r2SCANh gives Ba2WO5 in Pnma a ΔH$_f$ of -2.94 eV per atom.

Experimentally, ZnSeO3·H2O (P21/c) has a formation enthalpy of -943.9 kJ/mol for ZnSeO3(H2O) (298 K, approximate, derived from dissolution enthalpy, acid solution calorimetry). r²SCAN gives ZnSeO3·H2O in P21/c a ΔH$_f$ of -1.14 eV per atom.

r²SCAN predicts that lithium yttrium palladium germanide (LiYPdGe$_2$) in I$\bar{4}$m2, No. 119 has a ΔH$_f$ of -0.80 eV per atom.

As measured, MgSe (phase not stated) has a formation enthalpy of -65.2 kcal/mol (298 K). r²SCAN gives wurtzite magnesium selenide a ΔH$_f$ of -1.48 eV per atom.

r²SCAN predicts that intermetallic UOsGa$_3$ in Pnma, No. 62 has a ΔH$_f$ of -0.30 eV per atom.

rev-vdW-DF2 gives intermetallic Rh$_7$Pt$_2$ in P$\bar{3}$1m, No. 162 a ΔH$_f$ of -0.01 eV per atom.

HSE gives silver zinc indium sulfide (AgZn$_2$InS$_4$) in I$\bar{4}$2m, No. 121 a ΔH$_f$ of -0.75 eV per atom.

r²SCAN predicts that yttrium iron chromium oxide (Y$_2$FeCrO$_6$) in P2$_1$/c, No. 14 has a ΔH$_f$ of -3.01 eV per atom.

r²SCAN predicts that cesium difluorophosphate in Pnma, No. 62 has a ΔH$_f$ of -2.72 eV per atom.

HSE06+D3 gives CsSb$_2$S$_4$ in P$\bar{1}$, No. 2 a ΔH$_f$ of -0.64 eV per atom.

r²SCAN predicts that ScTi2W in Fm-3m has a ΔH$_f$ of 0.14 eV per atom.

r²SCAN gives intermetallic Sr$_2$PtGa in Amm2, No. 38 a ΔH$_f$ of -0.74 eV per atom.

r2SCAN+rVV10 gives calcium bismuth oxide (Ca$_4$Bi$_2$O$_9$) in P$\bar{3}$c1, No. 165 a ΔH$_f$ of -2.31 eV per atom.

r²SCAN predicts that Mg2In6Sn in P-1 has a ΔH$_f$ of -0.05 eV per atom.

r2SCAN+rVV10 predicts that Ti2Te3S3 in Pm has a ΔH$_f$ of -0.82 eV per atom.

r²SCAN predicts that lanthanum bismuth selenide (LaBiSe) in P4/nmm, No. 129 has a ΔH$_f$ of -1.65 eV per atom.

r2SCAN+rVV10 gives Li3NbS4 in P-43m a ΔH$_f$ of -1.26 eV per atom.

r²SCAN gives GdB$_2$C$_2$ in P4/mbm, No. 127 a ΔH$_f$ of -0.51 eV per atom.

r2SCAN+rVV10 predicts that intermetallic CaNb$_6$Sn$_6$ in P6/mmm, No. 191 has a ΔH$_f$ of -0.31 eV per atom.

r2SCAN+rVV10 gives BaAg4Se3 in Cmcm a ΔH$_f$ of -0.69 eV per atom.

r2SCAN+rVV10 gives La6FeTl2 in P-62m a ΔH$_f$ of -0.25 eV per atom.

r²SCAN predicts that intermetallic Ti$_2$Bi in I4/mmm, No. 139 (spin-restricted) has a ΔH$_f$ of -0.20 eV per atom.

r²SCAN gives Ti$_5$Si$_3$B in P6$_3$/mcm, No. 193 a ΔH$_f$ of -0.83 eV per atom.

r2SCAN+rVV10 gives Mg3Te2Se in R-3m a ΔH$_f$ of -1.13 eV per atom.

r²SCAN gives barium yttrium arsenide (Ba$_2$YAs$_3$) in C2/m, No. 12 a ΔH$_f$ of -1.20 eV per atom.

r²SCAN gives titanium palladium silicide (TiPd$_5$Si) in P4/mmm, No. 123 a ΔH$_f$ of -0.69 eV per atom.

r2SCAN+U gives NaTi(HPO$_4$)(PO$_4$) in Pc, No. 7 a ΔH$_f$ of -2.52 eV per atom.

r2SCAN+U+rVV10 gives calcium nickel oxide (Ca$_2$Ni$_3$O$_8$) in C2/m, No. 12 a ΔH$_f$ of -1.58 eV per atom.

GGA-PBEsol gives holmium erbium sulfide (Ho$_6$ErS$_8$) in Fm$\bar{3}$m, No. 225 a ΔH$_f$ of -2.15 eV per atom.

r2SCAN+rVV10 gives MoTe4Br in P-1 a ΔH$_f$ of -0.28 eV per atom.

When Nb2N (P-31m) is measured, the formation enthalpy is -255.6 kJ/mol (298.15 K, combustion bomb calorimetry). r²SCAN gives beta-diniobium nitride a ΔH$_f$ of -1.05 eV per atom.

r²SCAN predicts that BGGS in P1, No. 1 has a ΔH$_f$ of -1.11 eV per atom.